compound & symmetry & theory & result & experiment \\
\hline
Zr$_{2}$FeSi$_{2}$ & C2/m & HSE06 & electronic density of states near the Fermi level (within about 0.2 eV) 0.292 states/eV per atom; G$_{H}$ 114.1 GPa; Young's modulus (Voigt–Reuss–Hill average) 280.1 GPa; Poisson's ratio (Voigt–Reuss–Hill average) 0.228; polycrystalline longitudinal sound velocity 7.232 km s⁻¹; shear sound speed (polycrystalline) 4.295 km s⁻¹ & - \\
SiO2 & P6322 & optB86b-vdW & average volume per atom 15.6 Å³/atom & SiO2 (P3121): volume = 12.62 Å³/atom (diffraction) \\